Ga3As2P (I-4m2, no. 119) by r2SCAN → Voigt–Reuss–Hill shear modulus 50.89 GPa, E_Hill 125.2 GPa, elastic stiffness c11 154.0 GPa, elastic stiffness c12 24.66 GPa, elastic stiffness c13 53.33 GPa
Co4Mn2GeSb (R-3m, no. 166) by PET-OMat-S (machine-learned potential) → Voigt–Reuss–Hill shear modulus 78.98 GPa, E_Hill 205.5 GPa, elastic stiffness c11 299.1 GPa, elastic stiffness c12 117.4 GPa, elastic stiffness c13 97.77 GPa, elastic stiffness c33 322.6 GPa
AlTi4N5 (R-3m, no. 166) by MACE-MPA-0 (machine-learned potential) → Voigt–Reuss–Hill shear modulus 148.8 GPa, E_Hill 369.6 GPa, elastic stiffness c11 413.7 GPa, elastic stiffness c12 136.1 GPa, elastic stiffness c13 144.8 GPa, elastic stiffness c33 471.9 GPa
B2 RhZr by MACE-MPA-0 (machine-learned potential) → Voigt–Reuss–Hill shear modulus 30.92 GPa, E_Hill 87.15 GPa, elastic stiffness c11 190.8 GPa, elastic stiffness c12 144.8 GPa, elastic stiffness c44 37.71 GPa, Poisson's ratio (Voigt–Reuss–Hill average) 0.409
Zn2HgCdS4 (P1, no. 1), P1 order with 58% unlike pairs by Stillinger-Weber (force field) → Voigt–Reuss–Hill shear modulus 28.75 GPa, E_Hill 76.49 GPa, highest zone-center phonon frequency of the computed cell 447.1 1/cm, energy relative to the Cm ordering with 46% unlike pairs -6.174 meV atom⁻¹, Poisson's ratio (Voigt–Reuss–Hill average) 0.331, polycrystalline longitudinal sound velocity 4.613 km/s
ScHfMo2Ga2 (Amm2) by PET-OMAD-S (machine-learned potential) → Voigt–Reuss–Hill shear modulus 60.47 GPa, E_Hill 158.1 GPa
calcium titanate (Pm-3m, no. 221) by PBE → Voigt–Reuss–Hill shear modulus 103.8 GPa, E_Hill 260.4 GPa, elastic stiffness c11 334.7 GPa, elastic stiffness c12 97.68 GPa, elastic stiffness c44 95.00 GPa; vs experiment: CaTiO3 (perovskite, Pnma): shear modulus = 104 GPa
LaTi2SbO6 (Cm) by SevenNet-l3i5 (machine-learned potential) → Voigt–Reuss–Hill shear modulus 47.27 GPa, E_Hill 118.8 GPa, Poisson's ratio (Voigt–Reuss–Hill average) 0.256, polycrystalline longitudinal sound velocity 4.989 km/s, transverse acoustic velocity vT in polycrystalline form 2.857 km/s, θD^el 402.2 K
B2 AgMg by PET-OMat-S (machine-learned potential) → Voigt–Reuss–Hill shear modulus 28.21 GPa, E_Hill 73.51 GPa, elastic stiffness c11 79.43 GPa, elastic stiffness c12 53.62 GPa, elastic stiffness c44 47.27 GPa, Poisson's ratio (Voigt–Reuss–Hill average) 0.303; vs experiment: C11 = 83.8 GPa (single crystal, 300 K, ultrasonic pulse-echo), C12 = 56.4 GPa (at 300 K, by ultrasonic pulse-echo, on a single crystal), C44 = 48 GPa (B2, single crystal, 298 K)
YNa2S2F (Cmmm, no. 65), on the lattice of Na2YSe2F by SevenNet-0 (machine-learned potential) → Voigt–Reuss–Hill shear modulus 21.26 GPa, E_Hill 54.17 GPa, Poisson's ratio (Voigt–Reuss–Hill average) 0.274, polycrystalline longitudinal sound velocity 5.241 km/s, transverse acoustic velocity vT in polycrystalline form 2.925 km/s, θD^el 334.8 K
Co5Ti3 (Im-3m, no. 229) by SevenNet-l3i5 (machine-learned potential) → Voigt–Reuss–Hill shear modulus 39.00 GPa, E_Hill 108.5 GPa, elastic stiffness c11 190.5 GPa, elastic stiffness c12 152.8 GPa, elastic stiffness c44 63.20 GPa, Poisson's ratio (Voigt–Reuss–Hill average) 0.391
Sn2Au2Li2Sb3As (Fmm2, no. 42) by SevenNet-l3i5 (machine-learned potential) → Voigt–Reuss–Hill shear modulus 3.81 GPa, E_Hill 11.11 GPa